First-principles data

Sr2ScZrO6 (P21/c); HISS; density of states within about 0.4 eV of the Fermi energy 0.657 states/eV per atom
CuRh5Ti4 (P4/mmm), Co on the Cu site (Co_Cu), 1 of 4 replaced; GGA-PBEsol; density of states within about 0.4 eV of the Fermi energy 0.927 states/eV per atom; spin polarization P close to the Fermi level -8.50 %; total magnetization of the cell 1.921 Bohr magnetons; maximum spin magnetic moment on a single atom 1.733 Bohr magnetons
Sr3Rh2Zn (R-3c), La substituting for Sr, 1 in 12; HSE06; density of states within about 0.4 eV of the Fermi energy 0.374 states/eV per atom
WZnAl2 (I-4m2), Mo substituting for W, 1 in 9; HSE06; density of states within about 0.4 eV of the Fermi energy 0.121 states/eV per atom
Ca3TaNb3N8 (R-3m), neutral Ca vacancy, 30-atom cell; r²SCAN+SOC; density of states within about 0.4 eV of the Fermi energy 0.224 states/eV per atom
AlCuZr (P-6m2), (11-20) slab, film 6.3 angstroms in thickness; HSE06; density of states within about 0.4 eV of the Fermi energy 0.606 states/eV per atom
Al8Fe4Sc (I4/mmm); r²SCAN; density of states within about 0.4 eV of the Fermi energy 0.469 states/eV per atom; spin polarization P close to the Fermi level -35.04 %; maximum spin magnetic moment on a single atom 1.956 Bohr magnetons; vs expt.: ordered moment = 1.19 μB (single crystal, for Fe, 8 K, single-crystal neutron diffraction)
Au5Sb3 (Pmm2), neutral Au-on-Sb antisite (Au_Sb) (site 3 of 3), cell size N_atoms = 32; optB88-vdW (remark: doubtful); density of states within about 0.4 eV of the Fermi energy 0.346 states/eV per atom
Zr2HfScN (P2/m), Ti on the Zr site (Ti_Zr), 1 of 12 replaced; GGA-PBEsol; density of states within about 0.4 eV of the Fermi energy 0.898 states/eV per atom
L12 AlPt3, Rh on the Al site (Rh_Al), 1 of 8 replaced; HISS; density of states within about 0.4 eV of the Fermi energy 0.539 states/eV per atom
Cu11CaSi (P-1), neutral Si-on-Cu antisite (Si_Cu) (next to 8 Cu and 2 Si), cell size N_atoms = 26; HISS; density of states within about 0.4 eV of the Fermi energy 0.231 states/eV per atom
Pd2AsTe (P21/c), Ge substituting for As, 1 in 8; BEEF-vdW; density of states within about 0.4 eV of the Fermi energy 0.467 states/eV per atom
WSi (P4/nmm), Bi on the Si site (Bi_Si), 1 of 16 replaced; r²SCAN; density of states within about 0.4 eV of the Fermi energy 0.281 states/eV per atom
Sc4IrPd3 (P4/mmm); r²SCAN; density of states within about 0.4 eV of the Fermi energy 0.597 states/eV per atom
VS (vanadium monosulfide) (P-6m2), neutral H interstitial defect (H_i), cell size N_atoms = 36; rVV10; density of states within about 0.4 eV of the Fermi energy 0.714 states/eV per atom
TaZr3S8 (R-3m), Nb on the Ta site (Nb_Ta), 1 of 4 replaced; optB88-vdW; density of states within about 0.4 eV of the Fermi energy 0.328 states/eV per atom
Rb2AcOsO6 (Fm-3m); HISS; density of states within about 0.4 eV of the Fermi energy 0.455 states/eV per atom
Cu7Rh (Fm-3m); HSE06; density of states within about 0.4 eV of the Fermi energy 0.324 states/eV per atom
LiSnS2 (R-3m), neutral Li interstitial, 28-atom cell; SG4; density of states within about 0.4 eV of the Fermi energy 0.289 states/eV per atom
Sc3Pd2In3 (P-62m), neutral In-on-Sc antisite, 24-atom cell; r²SCAN; density of states within about 0.4 eV of the Fermi energy 0.531 states/eV per atom
Nb2Zr3Ge3 (P6_3/mcm), neutral Zr-on-Nb antisite (Zr_Nb), cell size N_atoms = 32; GGA-PBEsol; density of states within about 0.4 eV of the Fermi energy 0.590 states/eV per atom
Pt7Sb (Fm-3m), neutral Pt-site vacancy (V_Pt) (next to 10 Pt and 2 Sb), cell size N_atoms = 32; GGA-PBEsol; density of states within about 0.4 eV of the Fermi energy 0.948 states/eV per atom
Ti2NbHfO8 (Immm), neutral O-site vacancy (V_O) (next to 1 Nb and 2 Ti), cell size N_atoms = 36; r²SCAN+rVV10; density of states within about 0.4 eV of the Fermi energy 0.318 states/eV per atom; spin polarization P close to the Fermi level 53.57 %; total magnetization of the cell 2.973 Bohr magnetons; maximum spin magnetic moment on a single atom 0.320 Bohr magnetons
Zn2RhTi3 (P4mm); HSE06; density of states within about 0.4 eV of the Fermi energy 0.431 states/eV per atom